First-principles data

With GGA-PBE, we obtain for a two-dimensional crystal of Fe2STe (remark: doubtful) an E_vac − E_F of 4.85 eV. Calculations on FeMnB8 (P2/m, No. 10) with GGA-PBE yield a largest local magnetic moment (spin contribution) of 0.504 Bohr magnetons. With PBE+D3(BJ), we obtain for a neutral Mo vacancy (site 1 of 4) in Mo4S7Se (P3m1) (48-atom cell) an average nearest-neighbor outward relaxation at the defect site of -0.009 angstrom and a largest atomic shift in the host crystal of 0.033 angstrom. With GGA-PBE, we obtain for a (0001) slab of trigonal Te (6.0 Å film) an E_surf of 0.19 J m⁻². Calculations on a (11-20) slab of AlBAs2 (R3m, No. 160) (3.7 Å film) with GGA-PBEsol yield a mean distance to the closest neighbouring atom of 2.095 angstrom, a slab thickness d between the centres of the outermost atoms of 2.681 angstrom and a shortest interatomic contact of 1.973 angstrom. With GGA-PBEsol, we obtain for N-site O (O_{N}) (site 4 of 4) in AlGa5N4P2 (P3m1, No. 156) (8.33% O) an electronic DOS in a window of about ±0.4 eV centered on the Fermi energy of 0.095 states/eV per atom. Calculations on In-site Pb (Pb_{In}) in InSc3N4 (I4/mmm, No. 139) (1 in 4) with r²SCAN (remark: doubtful: it includes the strain energy of another functional's geometry) yield an energy of substitution of 2.54 eV. With PET-OMat-S (machine-learned potential), we obtain for Ru2GeSi (P2_1, No. 4) a Voigt–Reuss–Hill shear modulus of 78.09 GPa and a Hill Young's modulus E_H of 204.5 GPa. Calculations on the (11-20) surface of In2GaAl2P5 (R3m) (4.0 Å film) with GGA-PBE (remark: doubtful: it includes the strain energy of another functional's geometry) yield an E_surf of 0.57 J m⁻². With optB88-vdW, we obtain for a (10-10) slab of Sn2CuAu (P-3m1, No. 164) (7.3 Å film) (remark: doubtful) an electronic DOS in a window of about ±0.2 eV centered on the Fermi energy of 0.546 states/eV per atom. With r2SCAN+rVV10, we obtain for a (11-20) slab of AlInP2 (R3m, No. 160) (8.0 Å film) an ionization potential of 5.75 eV. With r²SCAN, we obtain for Cd (I4/mmm, No. 139) an average volume per atom of 22.2 Å3/atom. Experimentally, Cd (P63/mmc) has a volume of 21.59 Å³/atom (diffraction). With GGA-PBE, we obtain for a (001) slab of MgO (12.5 Å film) (remark: doubtful: it includes the strain energy of another functional's geometry) an E_surf of 0.76 J m⁻². Experiment gives it a surface energy of 1.2 J/m² ((001) face, extrapolated to 0 K). With GGA-PBEsol, we obtain for the (11-20) surface of Al3As2Sb (P3m1) (10.3 Å film) a computed minimum direct band gap of 0.732 eV. Calculations on AlInO3 (Imma, No. 74) with LAK (remark: doubtful: it includes the strain energy of another functional's geometry) yield an enthalpy of formation of -2.57 eV atom⁻¹. With r²SCAN, we obtain for Se-site Sb (Sb_{Se}) (site 3 of 3) in Cd2SeTe (Cm, No. 8) (16.7% Sb) (remark: doubtful) a net magnetic moment of the simulation cell (spin only) of 0.252 Bohr magnetons and a largest local magnetic moment (spin contribution) of 0.058 Bohr magnetons. Calculations on AuCd-type PtMo with GGA-PBEsol yield a unit-cell parameter a of 4.455 angstrom, a length of lattice vector b of 2.719 angstrom, a lattice constant c of 4.910 angstrom, a mass density of 16.25 g cm⁻³, a mean distance to the closest neighbouring atom of 2.719 angstrom and a shortest interatomic contact of 2.719 angstrom. In experiments on it, a = 4.475, b = 2.729, c = 4.914 Å (on the paper's own axes). In experiments on PtMo (phase not stated), the density is 15.7 g/cm³ (approximate). With r²SCAN, we obtain for a (10-10) slab of Y2CO (R-3m, No. 166) (5.0 Å film) an E_vac − E_F of 3.38 eV. With GGA-PBEsol, we obtain for Sb-site As (As_{Sb}) in Nb3Sb (Pm-3n, No. 223) (1 in 8) an energy of substitution of -0.18 eV. Calculations on a neutral missing Pb atom (v_{Pb}) in TaPb2ScO6 (Amm2, No. 38) (30-atom cell, from the pure elements) with MACE-MPA-0 (machine-learned potential) yield an E_form of 2.84 eV. Calculations on the (101) surface of rutile GeO2 (P42/mnm) (9.7 Å film) with GGA-PBEsol yield a computed minimum direct band gap of 1.772 eV. As measured, bulk GeO2 (rutile, P42/mnm) has a band gap of 4.6 eV. With PBEsol+D3, we obtain for a sheet of BaSnF4 (P4/nmm) (2 layers) an ionization potential of 5.61 eV. Calculations on Ga2In4AsP2Sb3 (P1, No. 1) with WC (remark: doubtful: it includes the strain energy of another functional's geometry) yield an enthalpy of formation of -0.14 eV atom⁻¹. With HSE, we obtain for the (001) surface of diamond-cubic Ge (Fd-3m) (4.3 Å film, hydrogen-capped) a computed energy gap of 2.94 eV. With GGA-PBEsol, we obtain for neutral interstitial As (As_{i}) in TaSiAs (P4/nmm, No. 129) (24-atom cell, from the pure elements) an E_form of 6.63 eV. With PET-OMat-S (machine-learned potential), we obtain for MgCdZn3Se5 (Imm2) (remark: without LO-TO splitting) a maximum zone-center phonon frequency (no LO-TO splitting) of 315 1/cm. Calculations on Cl-site I (I_{Cl}) in H6AlO4Cl (C2/c, No. 15) (1 in 4) with rSCAN (remark: doubtful: it includes the strain energy of another functional's geometry) yield an energy of substitution of 1.15 eV. Calculations on a sheet of VSnSe4 (P2/m) (2 layers) with optB88-vdW yield an E_vac − E_F of 5.66 eV. With r²SCAN, we obtain for the (11-20) surface of GaAlNAs (P3m1) (7.0 Å film) a computed minimum direct band gap of 1.327 eV. With GGA-PBE, we obtain for a (100) slab of t-VLaO4 (11.3 Å film) a conduction band minimum below the vacuum level of 4.10 eV. With GGA-PBEsol, we obtain for ZrHfGeSi3N8 (Pm, No. 6) an average volume per atom of 12.4 Å3/atom. With LDA, we obtain for a (11-20) slab of Al2GaNi2 (P3m1, No. 156) (8.0 Å film) an E_vac − E_F of 4.81 eV.